Calculated properties

At the HSE06 level, a (001) thin film of InAuLa (film thickness ~12 Å, plane indexed on the ordered lattice, Sr replacing the outermost La atoms) shows a calculated band gap of 0.00 eV.
According to LDA, Al3Rh (Cmcm) has a calculated band gap of 0.00 eV.
At the HSE06 level, InSb2Se (P-1) shows a calculated band gap of 1.23 eV.
At the r2SCAN level, the Ga2In2BAs5(0 1 0) surface (Cm) (slab thickness = 4.0 Å) shows a calculated band gap of 1.71 eV.
According to HSE06, the CuLa3O6(1 1 0) surface (P2/m) (slab thickness = 12.6 Å) has a calculated band gap of 2.23 eV.
At the HSE03 level, Mo3Nb2Ti (Cmm2) shows a calculated band gap of 0.00 eV.
According to HSE06+D3, a freestanding sheet of AlPSiS (P3m1) (3 ML) has a calculated band gap of 0.68 eV.
According to PBEsol+DMFT, the GaIrFe(10-10) surface (P-62m) (slab thickness = 10.3 Å) has a calculated band gap of 0.00 eV.
At the HISS level, the AuRh2La2(1 1 0) surface (Cmmm) (slab thickness = 3.8 Å) shows a calculated band gap of 0.00 eV.
At the rev-vdW-DF2 level, the RhIr(1 0 0) surface (Pmmn) (slab thickness = 12.1 Å) shows a calculated band gap of 0.00 eV.
According to HSE06, the Zn4CdS4Se(1 0 0) surface (I-4m2) (slab thickness = 5.8 Å) has a calculated band gap of 2.93 eV.
At the PBEsol level, the Cd2Tl3I7(0 1 0) surface (Pbam) (slab thickness = 22.1 Å) shows a calculated band gap of 1.71 eV.
At the HSE06 level, the In2GeS(1 1 0) surface (I-42d) (slab thickness = 6.3 Å) shows a calculated band gap of 1.02 eV.
According to SCAN+rVV10, Al4GaAs4Sb (I-4m2) has a calculated band gap of 1.17 eV.
At the HSE06 level, CeSiO4 (I41/amd) shows a calculated band gap of 3.31 eV.
According to HISS, Ti2RhN (R-3m) has a calculated band gap of 0.00 eV.
According to HSE06, the SnCu2SSe2(1 1 0) surface (Cmc21) (slab thickness = 17.6 Å) has a calculated band gap of 0.87 eV.
According to r2SCAN, SnAg2BeTe2S2 (C2) has a calculated band gap of 0.82 eV.
At the HSE06 level, the Ni2PtFe(1 0 0) surface (I-4m2) (slab thickness = 5.4 Å) shows a calculated band gap of 0.00 eV.
According to PBEsol, the TeO2(1 0 0) surface (Fdd2) (slab thickness = 9.7 Å) has a calculated band gap of 2.74 eV. In experiments on bulk TeO2 (α, P41212), the optical gap is 3.75 eV.
At the r2SCAN+rVV10 level, SnCdO3 (Pnma) shows a calculated band gap of 1.66 eV. Experimentally, it has an optical gap of 3.0 eV (at an unstated temperature).
At the HSE06 level, the ZrHf3CN2(11-20) surface (R3m) (slab thickness = 4.8 Å) shows a calculated band gap of 0.00 eV.
At the r2SCAN+rVV10+SOC level, PdFr2H6 (Fm-3m) shows a calculated band gap of 3.58 eV.
According to LDA, MoV2TiSi2 (Pm) has a calculated band gap of 0.00 eV.